Calculated properties

| crystal | symmetry | system | expt. | theory | remark | ionization potential [eV] |
|---|---|---|---|---|---|---|
| NaCl-type rubidium bromide | - | (110) facet, 14.5-Å-thick slab | - | PBE0@PBE | - | 6.79 |
| ordered GaSe0.5S0.5 | P-3m1, trigonal | two-dimensional (2D) nanosheet, 2-layer slab | - | PBE | - | 5.83 |
| Al2In2S5O | C2, monoclinic | (100) facet, 18.1-Å-thick slab | - | r2SCAN | - | 5.92 |
| Ga3P2Sb | Imm2, orthorhombic | (010) facet, 12.2-Å-thick slab | - | PBE | - | 4.54 |
| InSb3Te6 | Cm, monoclinic | two-dimensional (2D) nanosheet, 1 monolayer | - | r²SCAN+D3(BJ) | doubtful | 5.17 |
| P2Te3 | Pnma | (010) surface, 5.8 Å film | - | PBE | - | 4.78 |
| sapphire (aluminium oxide) | - | (0001) facet, 6.6-Å-thick slab | - | PBEsol | - | 7.00 |
| anhydrous lithium hydroxide | - | neutral H vacancy in a sheet, periodic cell with 24 atoms | - | HSE06@PBE | doubtful | 6.81 |
| SnGeSi4 | Imm2, orthorhombic | (010) facet, H-terminated 6.0 Å slab | - | HSE06@PBE | - | 4.93 |
| MgSiO3 | C2/m | (100) surface, 18.8 Å film | - | PBEsol | - | 7.73 |
| beta-LiAsSe2 | - | (010) facet, 13.5-Å-thick slab | - | r²SCAN+D3(BJ) | - | 5.36 |
| rock-salt lead sulphide | - | (110) facet, 16.7-Å-thick slab | PbS (Fm-3m): ionisation energy 5 eV (photoemission threshold) | HSE06@PBE | - | 4.85 |
| ordered GeS0.5Se0.5 | Pmc21, orthorhombic | two-dimensional (2D) nanosheet, 1 monolayer | GeS0.5Se0.5 (alloy, Pnma): ionisation energy 5.6 eV (XPS) | HSE06@PBE | - | 4.91 |
| HfZrO4 | Pc | (010) surface, 15.0 Å film | - | PBE | - | 7.12 |
| SrCaTi2O6 | - | (100) film, about 8 Å thick | - | r²SCAN+D3(BJ)-ATM | - | 6.35 |
| zirconium orthogermanate | I-4m2, tetragonal | (100) facet, 7.6-Å-thick slab | - | HSE06 | - | 7.78 |
| molybdenum(IV) selenide | - | two-dimensional (2D) nanosheet | - | HSE06 | - | 5.73 |
| rutile MgF2 | P42/mnm | (101) surface, 5.2 Å film | - | PBE | - | 8.43 |
| CuPt-ordered InGaSb2 | R3m | (11-20) surface, 9.1 Å film | - | PBEsol | - | 4.64 |
| BaSeS3 | P21/m, monoclinic | (001) facet, 20.4-Å-thick slab | - | r²SCAN+D3(BJ) | - | 5.15 |
| MgZnO2 | R-3m | (11-20) surface, 6.1 Å film | - | PBE | - | 4.92 |
| ordered Ga0.5Al0.5BN2 | Cm, monoclinic | (010) facet, 4.2-Å-thick slab | - | PBE | - | 5.46 |
| B3 titanium monocarbide | - | (110) facet, 10.0-Å-thick slab | - | PBE | - | 3.58 |
| GaAlSbBi | - | (11-20)-oriented film, ≈9-Å-thick layer, indices in the ordered crystal's lattice basis | - | PBE | - | 4.41 |
| HfO2 | - | (100) film, about 12 Å thick, with S for the outermost O | - | LDA | - | 6.68 |
| PtSTe | - | two-dimensional (2D) nanosheet | - | r2SCAN | doubtful | 6.56 |
| h-BN-type magnesia | - | (10-10) facet, 18.3-Å-thick slab | MgO (Fm-3m): ionisation energy 6.7 eV (MIES) | HSE06 | - | 6.39 |
| Al5GaN6 | - | (10-10)-oriented film, ~9 Å slab cut parallel to {11-20} of the hexagonal parent structure, with Sc occupying the outermost Al sites | - | rSCAN | - | 4.01 |
| TiSiC2 | P3m1, trigonal | (11-20) facet, 9.7-Å-thick slab | - | RPBE | - | 4.07 |
| ordered In0.5Ga0.5S | R3m, rhombohedral | two-dimensional (2D) nanosheet, 2-layer slab | - | PBE+D3(BJ) | doubtful | 6.32 |
| WSeTe | P-3m1, trigonal | two-dimensional (2D) nanosheet, 1 monolayer | - | LDA | doubtful | 5.57 |
| ordered Sc0.5In0.5N | R-3m, rhombohedral | (11-20) facet, 9.8-Å-thick slab | - | PBE | - | 4.23 |